Task: estimate the r2SCAN, with independent particles result for WC-type hafnium monosulfide (P-6m2, no. 187).
Answer: extinction coefficient κ of the film at a wavelength of 365 nm 2.35 and Re(ñ) of the film at 365 nm 2.75

Task: estimate the DFT-r2SCAN result for ZnAlSbTe (Pmc2_1, no. 26).
Answer: calculated density 4.89 g/cm3, energy above the lowest-energy combination of other phases 9 meV/atom and cohesion energy 2.88 eV atom⁻¹

Q: What does DFT-r2SCAN give for Nb3Te4 (P63/m)?
A: The net magnetic moment μ is 0.00 μB per atom.

Task: estimate the strained cells' levels (r2SCAN, without spin-orbit coupling) result for Ca3SnF2 (Cmcm, no. 63).
Answer: deformation potential constant for holes 2.6 eV

Task: estimate the DFT-r2SCAN result for CuSb (P6_3/mmc, no. 194).
Answer: formation energy per atom 0.04 eV atom⁻¹

Q: What does phonons at Γ and the response to a field (r2SCAN) give for Mg3Se2S (Cc, no. 9)?
A: The ε_s (AMSET input) is 6.6 and the polar phonon effective energy ħω_eff is 46 meV.

Q: What does DFT-HSE06 give for Ga2SbP (P-4m2, no. 115)?
A: The formation energy per atom is -0.31 eV atom⁻¹.

Task: estimate the DFT-r2SCAN result for the (100) surface of NaSr4B3N6 (Im-3m, no. 229).
Answer: ionisation energy 1.77 eV

Task: estimate the DFT-r2SCAN result for monazite-type bismuth phosphate.
Answer: mean atomic volume 12.4 Å³/atom
In the lab, BiPO4 (P21/m) shows a volume of 13.44 Å³/atom (diffraction).

Task: estimate the DFT-r2SCAN result for Pb2YSbO6 (C2/c, no. 15).
Answer: formation energy per atom -2.07 eV atom⁻¹

Q: What does DFT-HSE06 give for Ag2GaBS4 (I-4)?
A: The computed smallest valence-to-conduction band separation at the same k-point is 2.95 eV and the computed electronic band gap E_g with SOC included is 2.80 eV.

Q: What does DFT (LDA) give for the (211) surface of Ti6IrGa (Pm-3)?
A: The surface formation energy is 2.31 J m⁻².

Q: What does r2SCAN+DMFT at 600 K with no U on the anions, paramagnetic, from the conductivity under 0.5 eV give for LaTi4N6 (Cmcm, no. 63)?
A: The effective plasma frequency ω_p from the DMFT optical spectral weight below 0.5 eV is 2.64 eV.

Task: estimate the DFT-r2SCAN result for the (100) surface of MnFe4Ga (P-1).
Answer: work function Φ 4.60 eV

Task: estimate the DFT-r2SCAN result for the (110) surface of CuHg2InS4 (I-42m, no. 121).
Answer: surface formation energy 0.38 J m⁻²

Q: What does r2SCAN, with independent particles give for BiSc2O2 (I4/mmm, no. 139)?
A: The extinction coefficient κ of the film at a wavelength of 193 nm is 1.09 and the Re(ñ) of the film at 193 nm is 1.44.

Task: estimate the r2SCAN+rVV10 result for AuInSe2 (I-42m, no. 121).
Answer: net magnetic moment μ 0.00 μB per atom

Q: What does DFT-r2SCAN give for the (10-11) surface of Sc2SnP (P6_3/mmc, no. 194)?
A: The surface formation energy is 1.11 J m⁻².

Task: estimate the r2SCAN+rVV10 result for InSb4Te7 (P-3m1, no. 164).
Answer: spectral width of the hyperbolic region 0.00 eV, CIE 1976 a,b chroma 4, L* value 86, color coordinate a* -1, b* -4 and minimum ħω_p over polarizations 0.89 eV

Task: estimate the HSE06, of the electrons alone, at long wavelengths result for In5P3S3 (Pmm2, no. 25).
Answer: birefringence magnitude 0.075 and refractive index n 2.600

Task: estimate the DFT-HSE06 result for thorium oxysulfide (ThOS) (P4/nmm, no. 129).
Answer: computed smallest valence-to-conduction band separation at the same k-point 2.05 eV
Experimentally, it has an optical gap of 2.22 eV (at an unstated temperature, by optical absorption, on a single crystal).

Q: What does DFT-r2SCAN give for La2Te (I4/mmm)?
A: The formation energy per atom is -1.21 eV atom⁻¹.

Q: What does r2SCAN+U give for Na2Ni3O5 (P-1, no. 2)?
A: The elastic shear modulus is 89 GPa and the elastic modulus is 220 GPa.

Task: estimate the DFT-HSE06 result for LiScS2 (R-3m).
Answer: computed energy gap 2.52 eV

Q: What does DFT-r2SCAN give for AcTiO3 (Pm-3m, no. 221)?
A: The calculated density is 8.40 g/cm3, the energy above the lowest-energy combination of other phases is 5 meV/atom, the cohesion energy is 6.85 eV atom⁻¹ and the total density of states (TDOS) at E_F is 0.35 per eV per atom.

Q: What does DFT-r2SCAN give for alpha-dicalcium silicate (P-3m1, no. 164)?
A: The calculated density is 2.93 g/cm3, the energy above the lowest-energy combination of other phases is 103 meV/atom and the cohesion energy is 6.11 eV atom⁻¹.
In the lab, it shows a density of 2.957 g/cm³ (α, 1773 K, X-ray powder diffraction).

Q: What does r2SCAN+rVV10 give for the (110) surface of BiNiTe (Pmn2_1, no. 31) (no spin)?
A: The surface formation energy is 0.64 J m⁻².

Task: estimate the DFT-r2SCAN result for Li2ZnGeSe4 (Pc).
Answer: K_0 37 GPa

Task: estimate the DFT-r2SCAN result for LiAgAl2Se4 (I-4).
Answer: r2SCAN-BTE κ_l ∥ a at room temperature 2.48 W/(m·K), b-axis κ_l at room temperature obtained by solving the BTE with the r²SCAN functional 2.48 W/(m·K), c-axis lattice thermal conductivity at room temperature from the Boltzmann transport equation with r2SCAN 2.27 W/(m·K), cutoff MFP giving half of the total lattice thermal conductivity at room temperature by the BTE with the r2SCAN meta-GGA 73.4 nm, average lattice thermal conductivity κ_L at room temperature without isotope scattering (Boltzmann transport equation, r2SCAN) 2.43 W/(m·K) and four-phonon contribution to the total scattering rate of heat-carrying phonons at room temperature (BTE, r2SCAN) 23.5 %

Q: What does r2SCAN+rVV10 give for indium monosulfide (InS) (P6_3/mmc, no. 194)?
A: The r2SCAN-BTE κ_l ∥ a at room temperature is 15.32 W/(m·K), the b-axis κ_l at room temperature obtained by solving the BTE with the r²SCAN functional is 15.32 W/(m·K), the c-axis lattice thermal conductivity at room temperature from the Boltzmann transport equation with r2SCAN is 2.15 W/(m·K), the cutoff MFP giving half of the total lattice thermal conductivity at room temperature by the BTE with the r2SCAN meta-GGA is 77.7 nm, the average lattice thermal conductivity κ_L at room temperature without isotope scattering (Boltzmann transport equation, r2SCAN) is 11.02 W/(m·K) and the four-phonon contribution to the total scattering rate of heat-carrying phonons at room temperature (BTE, r2SCAN) is 17.0 %.

Task: estimate the DFT-r2SCAN result for BaPd2Bi (Pnma, no. 62).
Answer: net magnetic moment μ 0.00 μB per atom

Q: What does DFT-PBEsol give for Zr3Ni4As4 (Pm, no. 6)?
A: The elastic shear modulus is 71 GPa and the elastic modulus is 183 GPa.